DFT results

Cu1 Ge1 In1 Se4 [I-4] was studied in r2SCAN+rVV10, where its compression modulus equals 45 GPa.
Be2 La2 O5 [C2/c] was studied in DFT (r2SCAN), where its modulus of elasticity in shear equals 82 GPa and its tensile modulus equals 210 GPa.
Within r2SCAN+U, Al1 Li2 Mo1 O4 [P2/c] is found to have a density of 4.68 g/cm³ and an E_compound − E_competing phases of 32 meV per atom.
Within r2SCAN+U+rVV10, Br5 H1 Tl2 V2 [C2/m] is found to have an E_f of -0.90 eV/atom.
Co1 F6 K2 Pd1 [P4/mmm] was studied in r2SCAN+U, where its cell volume per atom equals 14.5 Å³/atom.
Within DFT (r2SCAN), Cl1 S1 Th1 [Pmmn] is found to have a cell volume per atom of 29.6 Å³/atom.
Within DFT-PBE, B4 Ca1 Os2 Ru2 [P-4] is found to have a density of 9.73 g/cm³, an E_compound − E_competing phases of 2 meV per atom, a cohesive energy (E_coh) of 6.68 eV/atom and a DOS at EF of 0.92 per eV per atom.
Sr2MnReO6 [P21/c] was studied in r2SCAN+rVV10, where its maximum atomic magnetic moment μ_max equals 3.77 Bohr magnetons, its saturation magnetic polarisation Js equals 0.33 T, its spin polarization ratio at the Fermi energy (absolute value) equals 19 % and its magnetic energy difference ΔE = E_other − EFM (lowest-energy other order) equals 52 meV per magnetic atom. As measured, Sr2MnReO6 (P21/c) has a saturation moment per atom of 0.28 μB (double perovskite, 4.2 K, at 5 T).
Within DD-r2SCANH with spin-orbit coupling, Mg2NbN3 [C2/m] is found to have an Eg^dir − Eg (DD-r2SCANH) of 0.41 eV.
Within r2SCAN+U, As2 Mn1 O6 [P4₂/mnm] is found to have a total magnetic moment per atom of 0.00 μB/atom.
Within DFT (r2SCAN), Pa2IrAs [R-3m] is found to have a cell volume per atom of 23.7 Å³/atom.
B2 K1 Na1 S4 [P-1] was studied in r2SCAN+rVV10, where its density equals 2.20 g/cm³ and its cohesive energy (E_coh) equals 4.27 eV/atom.
Li1 N1 Sr1 [P4₂/mmc] was studied in r2SCANh, where its cell volume per atom equals 17.9 Å³/atom.
Within r2SCAN+rVV10, Ba1 Cd1 Li2 S3 [P6₃mc] is found to have a cell volume per atom of 23.4 Å³/atom.
Within DFT (r2SCAN), Be1 Na2 S4 Sn1 [Pc] is found to have a total magnetic moment per atom of 0.00 μB/atom.
Within RPBE, Au1 Ge1 Lu1 [F-43m] (compare: structure) is found to have a volume V from the Hammer–Hansen–Nørskov functional (RPBE) of 23.06 Å³/atom and a formation energy computed using the RPBE functional of -0.676 eV/atom. Experiment gives Au1 Ge1 Lu1 (P63mc) a volume of 19.68 Å³/atom (diffraction).
orthorhombic KSCN was studied in DFT (r2SCAN), where its E_f equals -0.53 eV/atom. As measured, it has a formation enthalpy of -200.16 kJ/mol (298 K).
Al8 Ba1 Sr1 Te14 [C2] was studied in r2SCAN+rVV10, where its cell volume per atom equals 35.9 Å³/atom.
Ag2 Ba1 Se4 Ti1 [P2] was studied in DFT (r2SCAN), where its E_f equals -1.14 eV/atom.
NaCrF₃ perovskite [P-1] was studied in r2SCAN+rVV10, where its cell volume per atom equals 12.5 Å³/atom.
Within r2SCAN+rVV10, Au1 Ba2 Bi1 [Fm-3m] is found to have a calculated Eg of 0.69 eV.
Ag2 La3 Mg3 Zn1 [P-62m] was studied in DFT-PBE, where its density equals 5.42 g/cm³, its E_compound − E_competing phases equals 3 meV per atom, its cohesive energy (E_coh) equals 2.87 eV/atom and its DOS at EF equals 0.95 per eV per atom.
Ac2 Lu1 S6 Y1 [P2₁/c] was studied in DFT (r2SCAN), where its cell volume per atom equals 26.0 Å³/atom.
N2 Ti1 V1 [R-3m] (no spin) was studied in DFT-PBE, where its calculated Eg equals 0.00 eV.